ScAl2N3 (Immm) by PET-OMat-S (machine-learned potential) -> volume 9.6 Å³ per atom
BaNbNO2 (P4mm) by HISS -> volume 14.4 Å³ per atom
BaSrAg2Se3 (Cm) by SevenNet-0 (machine-learned potential) -> volume 27.9 Å³ per atom
In2NAs (P3m1), biaxial ε∥ = +3%, (10-10) plane by DFT (r2SCAN) -> volume 22.2 Å³ per atom
CoNiHg2 (P4/mmm) by HISS (remark: not the ground state) -> volume 15.9 Å³ per atom
AlInO3 (P63/mmc) by hybrid DFT (HSE06) -> volume 11.8 Å³ per atom
InGa5Sb4As2 (P1) by DFT-PBEsol -> volume 27.4 Å³ per atom
La3PSe2 (C2/m) by HSEsol -> volume 27.2 Å³ per atom
zinc monoselenide (ZnSe), at 0.5 GPa by DFT (r2SCAN) -> volume 22.6 Å³ per atom [experiment: ZnSe (F-43m) at ambient pressure: volume 22.76 Å³/atom (diffraction)]
SnSi2O6 (C2) by DFT (r2SCAN) -> volume 14.0 Å³ per atom
ordered Fr2KI2.5Br0.5 (C2/m) by DFT (r2SCAN) -> volume 54.3 Å³ per atom
VCrIr3Mn3 (P-6m2), -2% strain applied along the [11-20] axis by HISS (remark: doubtful: the cells may differ in a second way, such as a distortion that only some of them made, so their differences needn't come from the stated change) -> volume 12.3 Å³ per atom
wurtzite zinc telluride, at 0.5 GPa by DFT (r2SCAN) -> volume 28.3 Å³ per atom [experiment: ZnTe (P63mc) at ambient pressure: volume 27.59 Å³/atom (diffraction)]
ordered Ba0.5Ca0.5N2 (C2) by DFT (r2SCAN) -> volume 15.5 Å³ per atom
open-framework Si (Si24) (Cmcm), -0.5% biaxial strain in the (010) plane by SevenNet-0 (machine-learned potential) -> volume 21.9 Å³ per atom [experiment: unstrained Si (Fd-3m): volume 20.02 Å³/atom (298 K, diffraction)]
ordered Cd0.5Hg0.5Se0.5Te0.5 (Pmm2) by PBEsol+D3(BJ) -> volume 30.3 Å³ per atom